DFT results

| Formula | Space group | Case | Theory | Remark | Result | observed |
|---|---|---|---|---|---|---|
| Hg$_{2}$SSe | P$\bar{4}$m2 | - | PET-MAD-S 1.6+D3(BJ) (machine-learned potential) | - | lowest ω$_{opt}$(Γ) (< 0 if imaginary) 22.76 1/cm | - |
| RuSr$_{2}$O$_{2}$S$_{2}$ | I4/mmm | under biaxial strain of -0.75% in the (110) plane | GGA-PBEsol | - | lattice constant a 4.020 Å; c-axis lattice parameter 14.55 Å; ρ 5.259 g cm⁻³; average nearest-neighbor distance ⟨d$_{NN}$⟩ 2.333 Å; shortest bond length from Ru to its first coordination sphere 2.010 Å; first-shell Ru bond distance (max.) 2.010 Å | - |
| Nb$_{2}$TiHfN$_{4}$ | Pmm2 | - | GGA-PBEsol | - | density of states N(E) averaged over approximately E$_{F}$ ± 0.2 eV 0.428 states/eV per atom | - |
| HfLaNO$_{2}$ | Pmma | - | PW91 | doubtful: it includes the strain energy of another functional's geometry | enthalpy of formation -2.87 eV atom⁻¹ | - |
| CdTi | P4/nmm | - | LAK | - | density of states N(E) averaged over approximately E$_{F}$ ± 0.2 eV 0.558 states/eV per atom; mean magnitude of the group velocity on the Fermi surface 3.729 10⁵ m/s | - |
| Zn$_{2}$Mg$_{2}$S$_{3}$Se | P3m1 | - | LAK | doubtful: the cell isn't fully relaxed | calculated bandgap 2.70 eV | - |
| Ga$_{2}$AlIn$_{3}$P$_{6}$ | P31m | under biaxial strain of -1% in the (0001) plane | HSE06@PBE | - | calculated bandgap 1.84 eV | - |
| CrI$_{2}$ (chromous iodide) | P2$_{1}$ | -2% strain applied along the [100] axis | PBE+D3(BJ) | doubtful: the gap is so narrow that the bands may be inverted | effective mass of electrons 0.88 m_0 | - |
| In$_{6}$Au$_{4}$Rb | P$\bar{6}$m2 | - | GGA-PBEsol | - | average volume per atom 23.1 A^3/atom | volume = 23.05 Å³/atom (293 K, diffraction) |
| Cr$_{2}$Cl$_{5}$ | C2/c | - | r²SCAN | - | maximum spin magnetic moment on a single atom 3.355 μ_B | - |
| Sn2SSe | R-3m | - | LDA | - | incompressibility 64 GPa | - |
| fluorite titanium(IV) oxide | Fm$\bar{3}$m | - | GGA-PBEsol | - | reciprocal of the direction-averaged inverse hole effective mass 0.569 m_0 | TiO2 (anatase, I41/amd): hole mass = 0.8 m_e |